Computed values

With r2SCAN, we obtain for CuF5Rb3 in Immm, No. 71 a calculated energy band gap of 0.56 eV.

Calculations on NaMn3O4 in Pm-3m with PBE+U yield a calculated energy band gap of 0.00 eV.

With r²SCAN+rVV10, we obtain for LaThAsN4 in P21 a calculated energy band gap of 2.19 eV.

With DD-r²SCANH with spin-orbit coupling, we obtain for Cu2O4W in Fmm2, No. 42 a calculated energy band gap of 1.36 eV. Experimentally, Cu2O4W (P1) has a band gap of 1.97 eV (powder, diffuse reflectance).

With HSE06, we obtain for Li2Mo3Se4 in P1, No. 1 a calculated energy band gap of 2.03 eV.

With HSEsol, we obtain for BCuS3Zn in Cc, No. 9 a calculated energy band gap of 2.75 eV.

With PBE, we obtain for MgO6V2 in C2/m, No. 12 a calculated energy band gap of 2.50 eV.

Calculations on tetrarooseveltite (AsBiO4) (start: r²SCAN) with GW (G0W0 from r²SCAN) yield a calculated energy band gap of 4.80 eV.

With HSE06, we obtain for B2O6TaTl in Ama2, No. 40 a calculated energy band gap of 5.11 eV.

With r2SCAN, we obtain for Cu4Pd3 in R-3m, No. 166 a calculated energy band gap of 0.00 eV.

With HSE06, we obtain for AgPo4Rb2Ta in Fddd, No. 70 a calculated energy band gap of 1.79 eV.

With G0W0 with spin-orbit coupling, we obtain for Ba3P2S8 in P-3m1 a calculated energy band gap of 3.74 eV.

Calculations on BaHgIn in P63/mmc, No. 194 with r2SCAN yield a calculated energy band gap of 0.00 eV.

With r2SCAN, we obtain for α-F2Pb in Pnma, No. 62 a calculated energy band gap of 4.77 eV. In experiments on F2Pb (Fm-3m), the band gap is 5.84 eV (298 K, reflectance).

With r2SCAN, we obtain for BaH5IrSr in P-4m2, No. 115 a calculated energy band gap of 0.68 eV.

Calculations on ZnO2 in Pa-3 with HSE06 yield a calculated energy band gap of 4.47 eV. In experiments on ZnO2 (Pa-3), the band gap is 4.6 eV (nanostructure, optical absorption).

Calculations on AuCs2S4Ta in C2, No. 5 with r²SCAN+rVV10 yield a calculated energy band gap of 2.51 eV.

With r2SCAN, we obtain for Ag3Na2O8Sb in R-3, No. 148 a calculated energy band gap of 1.16 eV.

With GW (G0W0 from r²SCAN), we obtain for cubic perovskite CdCsF3 in Pm-3m, No. 221 (start: r²SCAN) a calculated energy band gap of 6.98 eV.

With r²SCAN+rVV10, we obtain for BaHf2SrTe6 in Pmc21, No. 26 a calculated energy band gap of 0.08 eV.

With r2SCAN, we obtain for BF4IMg in P3, No. 143 a calculated energy band gap of 4.71 eV.

With HSE06, we obtain for AlSb a calculated energy band gap of 1.76 eV. As measured, it has a band gap of 1.62 eV (cubic, 298 K).

With HSE06, we obtain for BaO6SrTiZr in F-43m, No. 216 a calculated energy band gap of 3.95 eV.

Calculations on CaI6Sc2 in P312, No. 149 with HSE06 yield a calculated energy band gap of 1.19 eV.

Calculations on hübnerite (MnO4W) with r2SCAN yield a calculated energy band gap of 1.68 eV.

With vdW-DF-cx, we obtain for RaSe2Sn in Cm, No. 8 a calculated energy band gap of 0.69 eV.

Calculations on pyrochlore AlF3 with HSE06 yield a calculated energy band gap of 10.37 eV. In experiments on AlF3 (R-3c), the band gap is 11.0 eV (approximate value).

With HSE06, we obtain for Ra2SbSe in C2/m, No. 12 a calculated energy band gap of 0.58 eV.

With HSE06, we obtain for Al5Ga3O12 in R3, No. 146 a calculated energy band gap of 6.32 eV.

Calculations on Cs2GeI4 in Fmm2, No. 42 with HSE06 yield a calculated energy band gap of 1.46 eV.

With HSE06, we obtain for Br2Pd in P21/c, No. 14 a calculated energy band gap of 1.56 eV.

With DD-r²SCANH with spin-orbit coupling, we obtain for vacancy-ordered double perovskite Br6Cs2Hf in Fm-3m, No. 225 a calculated energy band gap of 5.62 eV.